- Sc₄InGaC₂ (space group R3̄m): DFT-r2SCAN volume 17.8 Å³/atom
- AgInS₂ (space group R3̄m): vdW-DF2 volume 22.6 Å³/atom [experiment: volume 19.76 Å³/atom (diffraction)]
- Pb5Se4Te (space group I4/m): r2SCAN+rVV10 calculated smallest direct gap 0.603 eV
- Ba₂Ni₂Pd₂Sb₃ (space group I4̄m2): PET-OMat-S (machine-learned potential) formation energy -0.52 eV/atom